Simulation summary

Q: What does PBE+D3(BJ) give for an In-for-Mo substitution in WMoS4 (space group Pmma) (sublattice concentration 1/4)?
A: The a-axis length is 11.96 Å, the lattice parameter b is 3.224 Å, the unit-cell parameter c is 5.588 Å, the mean dopant–neighbour distance over the 6 closest atoms is 2.541 Å and the ΔV/V (per-atom volumes) is 3.485 %.

Q: What does PBE give for a neutral Mg vacancy in MgPt2In3 (space group R3m) (24-site supercell)?
A: The mean outward NN displacement Δr around the defect is 0.079 Å and the maximum atomic displacement in the host lattice is 0.094 Å.

Task: estimate the r²SCAN+D3(BJ) result for a Sn-for-In substitution (next to 1 In and 3 Te) in In2TeSe (space group P6_3mc) (sublattice concentration 1/16).
Answer: substitution energy 1.2 eV

Q: What does rev-vdW-DF2 give for a two-dimensional crystal of ZrSnS2Se2 (space group Cm) (1 layer thick) (remark: doubtful)?
A: The work function φ is 6.2 eV.

Task: estimate the HSE06@PBE result for InAlN2 (space group P3m1).
Answer: calculated band gap 2.1 eV
As measured, Al0.5In0.5N (alloy, wurtzite, P63mc) has an optical gap of 2.56 eV (film, sputtered on sapphire, degenerate n-type 10^20-10^21 cm-3, Burstein-Moss shifted).

Q: What does PBE give for a (001) slab of reidite (zirconium orthosilicate) (d_slab = 10.6 Å)?
A: The average nearest-neighbor distance is 1.742 Å, the distance between the top and bottom atomic planes of the slab is 9.682 Å and the shortest nearest-neighbor distance is 1.665 Å.

Task: estimate the PBE result for TiIrSi2 (space group Pmc2_1).
Answer: cell volume per atom 14 Å³/atom

Task: estimate the LAK result for the B2AsSb(11-20) surface (space group P3m1) (d_slab = 5.3 Å).
Answer: electron affinity 5.3 eV

Q: What does HSE06@PBE give for the (010) surface of Cd4SeTe3 (space group Cm) (4.6 Å film)?
A: The calculated lowest direct band-gap energy E_dir is 2.835 eV.

Task: estimate the LDA result for Ti4ZnSnN2 (space group P-6m2).
Answer: average DOS within approximately ±0.4 eV of the Fermi level 0.541 states/eV per atom

Q: What does HSEsol give for the w-boron nitride(10-10) surface (space group P6_3mc) (d_slab = 4.4 Å)?
A: The ionization potential (IP) is 6.6 eV.

Q: What does PBE+D3(BJ) give for a two-dimensional crystal of W2Mo2Se7Te (space group Pm) (1 layer thick) (remark: doubtful)?
A: The ionization potential (IP) is 5.2 eV.

Task: estimate the PW91 result for AlGaS3 (space group R3c).
Answer: average electron effective mass 0.16 m₀

Task: estimate the revPBE result for the Nb2AsP(100) surface (space group Imm2) (d_slab = 5.1 Å) (remark: doubtful: it includes the strain energy of another functional's geometry).
Answer: γ_surf 2.2 J/m2

Task: estimate the rev-vdW-DF2 result for a two-dimensional crystal of ZnSnS2 (space group R3m) (4 layers thick).
Answer: average nearest-neighbor distance 2.441 Å, thickness between the outermost atoms 28.05 Å and mean spacing of neighbouring layers 7.762 Å

Task: estimate the PBE result for the Ta2NbGe6(001) surface (space group C222) (d_slab = 6.8 Å).
Answer: average DOS within approximately ±0.2 eV of the Fermi level 0.956 states/eV per atom

Task: estimate the PBE+D3 result for a neutral Zn vacancy (site 3 of 5) in CdZn5S6 (space group P3m1) (36-site supercell) (remark: doubtful).
Answer: net magnetic moment of the simulation cell (spin only) 0.000 μ_B

Q: What does r2SCAN give for a Li-for-Mg substitution (site 2 of 2) in Mg2Zn3S5 (space group R3m) (sublattice concentration 1/8)?
A: The substitution energy is 2.2 eV.

Task: estimate the HSE06+D3(BJ) result for a sheet of δ-GaSe (space group P63mc) (1 layer).
Answer: calculated lowest direct band-gap energy E_dir 3.049 eV
Experimentally, GaSe (P63mc) has a band gap of 2.3 eV (film, 3 layers, 77 K, scanning tunnelling spectroscopy).

Q: What does PBEsol give for Nb7W (space group Im-3m)?
A: The B_0 is 198 GPa.

Task: estimate the BLYP result for the (100) surface of θ-Al2O3 (space group C2/m) (5.8 Å film) (remark: doubtful: it includes the strain energy of another functional's geometry).
Answer: γ_surf 0.6 J/m2
Experimentally, Al2O3 (phase not stated) has a mean surface energy of 0.905 J/m² (face).

Task: estimate the r2SCAN result for a sheet of Ge2C3 (space group R3m) (1 layer).
Answer: average DOS within approximately ±0.2 eV of the Fermi level 0.117 states/eV per atom

Task: estimate the PBEsol result for a neutral Pt vacancy in FePt2Ni (space group P4/mmm) (32-site supercell, all Δμ = 0 relative to the elemental phases).
Answer: E_form 2.1 eV

Q: What does PBEsol give for Sn3Si5 (space group Amm2)?
A: The formation energy from the elements is 0.1 eV/atom.